Calculated properties

Pb2 S3 (P21/c, monoclinic) (at a pressure of 0.5 GPa) was studied in GGA-PBEsol, where its electronic density of states near the Fermi level (within about 0.4 eV) equals 0.293 states/eV per atom.
Mg1 Se2 Zn1 (P3m1, trigonal) was studied in GGA-PBEsol, where its harmonic average of the effective mass of holes over crystal directions equals 0.380 m_0.
Within rVV10, C4H24Cl2N8NiO8S4 (P-1, triclinic) (remark: doubtful) is found to have a CBM effective mass of 9.04 m_0.
S2 Se5 Te1 Zr4 (P3m1, trigonal) (under biaxial strain of -0.75% in the (0001) plane) was studied in r2SCAN+rVV10, where its electronic density of states near the Fermi level (within about 0.4 eV) equals 0.195 states/eV per atom.
Within HSE, Mg1 Mn4 Se1 Te4 (R3m, rhombohedral) is found to have a computed band gap of 1.5 eV.
C5H4Cl2OS2 (C2/c, monoclinic) (lattice fixed to that of C5H4Br2OS2) was studied in r2SCAN+D3(BJ), where its computed direct band gap equals 3.357 eV.
Within rev-vdW-DF2, sulfuric anhydride (SO3) (P-421c, tetragonal) (at a pressure of 3 GPa) is found to have a cell volume per atom of 12 Å³/atom. In the lab, SO3 (Pna21) at ambient pressure shows a volume of 14.49 Å³/atom (diffraction).
Within EAM (force field), NiPd2Fe (P4/mmm) (-1% biaxial strain in the (001) plane) is found to have an energy relative to the unstrained structure of 0.942 meV/atom and a direction-averaged in-plane stress σip (positive for tension) of -1.212 GPa.